DFT results

formula & space group & theory & result & observed \\
\hline
D023 HfAl3 & I4/mmm & DFT-PBE & formation energy -0.4 eV per atom & formation enthalpy = -148 kJ/mol (give or take 0.021, at 300 K, by direct drop calorimetry) \\
layered hexagonal ScN & - & PBEsol0 & theoretical smallest direct gap 2.993 eV & ScN (rock-salt, Fm-3m): smallest direct gap = 2.1 eV \\